{"compound": "cubic double perovskite strontium nickel tungstate", "method": "DFT-HSE06", "calculated band gap [eV]": 4.51, "observed": "Sr2NiWO6 (I4/m): band gap = 3.3 eV (powder, UV-vis diffuse reflectance)"}
{"compound": "Sr2ZnBiSb", "space_group": "Cmc21", "method": "r²SCAN+rVV10", "electron effective mass m_e* along the a direction [m_e]": 0.14, "effective mass of electrons along the crystallographic c axis [m_e]": 0.29, "electron effective mass along the b axis [m_e]": 0.41}
{"compound": "Nb4SbS8", "space_group": "P63/mmc", "method": "DFT-HSE06", "calculated band gap [eV]": 0.00}
{"compound": "SrPdPt2Ga2", "space_group": "P-3m1", "method": "DFT-r2SCAN", "palladium 4d occupation number per atom": 9.3, "occupied Pd 4d band center relative to the Fermi level [eV]": -2.88, "platinum 5d occupation number per atom": 9.1, "occupied Pt 5d band center relative to the Fermi level [eV]": -3.30, "gallium 4s occupation number per atom": 1.3, "occupied Ga 4s band center relative to the Fermi level [eV]": -6.72}
{"compound": "Hf3Ru3GeSi2", "space_group": "P-62m", "method": "DFT-r2SCAN", "elastic constant C11 [GPa]": 355, "elastic constant C12 [GPa]": 129, "elastic constant C13 [GPa]": 156, "elastic constant C33 [GPa]": 298, "elastic constant C44 [GPa]": 126}
{"compound": "BaLa2H8", "space_group": "Immm", "method": "DFT-r2SCAN", "effective mass of electrons [m_e]": 1.40}
{"compound": "germanium(II) sulfide", "space_group": "P4/m", "method": "r²SCAN+rVV10", "electron DOS effective mass [m_e]": 1.1, "N_C (300 K) [per cm³]": 2.9e+19, "energy offset of the second conduction band from the first [eV]": 0.68, "hole effective mass m_h* [m_e]": 2.3, "effective hole mass for density of states calculations [m_e]": 5.1, "300 K effective density of valence-band states N_V [per cm³]": 2.9e+20, "observed": "GeS (orthorhombic layered, Pnma): hole mass = 2.44 m_e (along c, 77 K, ARPES)"}
{"compound": "Ag2PuO4", "space_group": "P2/m", "method": "r²SCAN shifted to the HSE06 gap", "calculated onset–gap separation (E_onset − E_gap) [eV]": 0.02, "direct absorption edge (α = 10 μm⁻¹) [eV]": 2.11, "direct-transition absorption coefficient α(589 nm) [per μm]": 9.4, "theoretical maximum power conversion efficiency of a 0.5 μm thick solar cell from direct absorption [%]": 25.3}
{"compound": "Ni5Cu3", "space_group": "Cmmm", "method": "DFT-r2SCAN", "ρλ product along the least favorable axis [×10⁻¹⁶ Ω m²]": 8.54, "transport spin polarization P_t [%]": 55}
{"compound": "Tl4BrCl3", "space_group": "Pmmm", "method": "r²SCAN+rVV10", "Bader volume averaged over Tl sites [Å³]": 27.7, "Bader volume averaged over Br sites [Å³]": 31.1, "Bader volume averaged over Cl sites [Å³]": 27.8}
{"compound": "K2MoO3(C2O4)·H2O", "space_group": "P21/c", "method": "r²SCAN with spin–orbit coupling", "valence-band spin splitting [meV]": 0.00, "spin-splitting parameter α of the valence band [eV Å]": 0.00, "SOC-induced conduction-band spin splitting [meV]": 0.00, "spin-splitting parameter α of the conduction band [eV Å]": 0.00}
{"compound": "yttrium ultraphosphate", "space_group": "P1", "method": "r²SCAN with spin–orbit coupling", "valence-band spin splitting [meV]": 0.00, "SOC-induced conduction-band spin splitting [meV]": 0.00}